Hf4TaN5 (I4/mmm); GGA-PBE; formation energy: -1.6 eV atom⁻¹
Pd2TeSe (P-6m2), at 3 GPa; GGA-PBEsol; unit-cell parameter a: 4.237 Å; unit-cell edge length c: 17.34 Å; density ρ: 7.751 g/cm^3; ⟨dNN⟩: 2.492 Å; shortest bond length from Te to its first coordination sphere: 2.446 Å; longest Te bond length in the first coordination shell: 2.575 Å
VTa2NbS8 (Pmmm), (001) biaxial strain, ε = -3%; PET-OMat-S (machine-learned potential); elastic strain energy: 32.37 meV/atom; mean in-plane stress (negative in compression): -9.331 GPa
hydrophilite (calcium chloride); PET-OMAD-S (machine-learned potential); V/N: 28 Å³/atom; vs lab value: volume = 28.09 Å³/atom (diffraction)
NaFeP2S7 (C2); GGA-PBE; ⟨dNN⟩ (Fe site, 6-fold coordination): 2.326 Å
Sc2TaNbSe6 (R3), P = 1 GPa; GGA-PBE; volume change: -1.671 %
AuLi2AsS4 (P-42m); DFT-LDA (remark: doubtful: it includes the strain energy of another functional's geometry); formation energy: -0.6 eV atom⁻¹
TaWMo2Se8 (Cm), +2.25% [010] uniaxial strain, lateral dimensions fixed; DFT-LDA (remark: doubtful); DOS near EF (about ±0.4 eV): 0.265 states/eV per atom
SnSi4C2Ge3 (Cm), +1% [001] uniaxial strain; GGA-PBEsol; unit-cell parameter a: 12.13 Å; length of lattice vector b: 3.648 Å; unit-cell edge length c: 8.962 Å; density ρ: 4.533 g/cm^3; ⟨dNN⟩: 2.070 Å; shortest bond length from Si to its first coordination sphere: 1.886 Å
hexagonal diamond silicon; DFT-LDA (remark: without LO-TO splitting); highest optical phonon frequency at Γ: 508 cm-1; vs lab value: highest zone-centre phonon = 516 cm⁻¹ (4-layer polytype, powder, Raman at room temperature)
Li8PbO6 (R-3), -3% biaxial strain in the (11-20) plane; GGA-PBEsol; elastic strain energy: 9.808 meV/atom; mean in-plane stress (negative in compression): -5.405 GPa
Zr4Al3 (P6/mmm), +2.4% equibiaxial strain in (0001), other strain components zero; EAM (force field) (remark: doubtful: it relaxed to a cell whose proportions differ from the given one's by over 8%); elastic strain energy: 15.71 meV/atom; mean in-plane stress (negative in compression): 4.860 GPa
platinum (Pt); GFN1-xTB (tight binding); V/N: 17 Å³/atom; vs lab value: volume = 15.08 Å³/atom (diffraction)
WVC2 (P3m1); MS2; DOS near EF (about ±0.4 eV): 0.501 states/eV per atom
strontium aluminum niobate (Sr2AlNbO6) (P4/mmm), (001) biaxial strain, ε = +0.8%; DFT-LDA; unit-cell parameter a: 3.920 Å; unit-cell edge length c: 7.659 Å; density ρ: 5.519 g/cm^3; ⟨dNN⟩: 2.060 Å; shortest bond length from Nb to its first coordination sphere: 1.934 Å; longest Nb bond length in the first coordination shell: 1.960 Å
Co2Mn (I4/mcm); GGA-PBE; DOS near EF (about ±0.2 eV): 1.043 states/eV per atom; spin polarization near EF: 5.90 %; largest local spin magnetic moment μ_spin: 1.217 Bohr magnetons